crystal, space group, case, theory, result, lab value
orthorhombic MoS2, No. 44, -, DFT-PBE, atomic volume 19.2 Å³/atom, MoS2 (R3m): volume = 17.73 Å³/atom (diffraction)
rhombohedral K4NaAs2, No. 166, -, r2SCAN+rVV10, ΔEf -0.37 eV/atom, -
LaPdAuInSb, P4/nmm, -, DFT (r2SCAN), bulk modulus B0 91 GPa, -
orthorhombic Pb2YAgSe4, No. 65, -, DFT (r2SCAN), theoretical energy gap 1.10 eV, -
monoclinic BiVO4, C2/c, -, DFT-PBE, ΔEf -1.78 eV/atom, -
monoclinic ScTaFeSi2, No. 12, -, DFT (r2SCAN), ΔEf -0.58 eV/atom, -
tetragonal SrRh2H7, No. 139, treated as non-magnetic, DFT (r2SCAN), theoretical energy gap 0.00 eV, -
trigonal Bi4GeTe7, No. 156, -, hybrid DFT (HSE06), theoretical energy gap 0.32 eV, "Bi4GeTe7 (P-3m1): band gap = 0.22 eV (0 K, intrinsic conductivity against temperature)"